DFT results

When MgKF3 (Pm-3m) is measured, the volume is 12.67 Å³/atom (diffraction). At the PET-OMat-S (machine-learned potential) level, MgKF3 fluoroperovskite shows a volume of 13.3 Å³ per atom.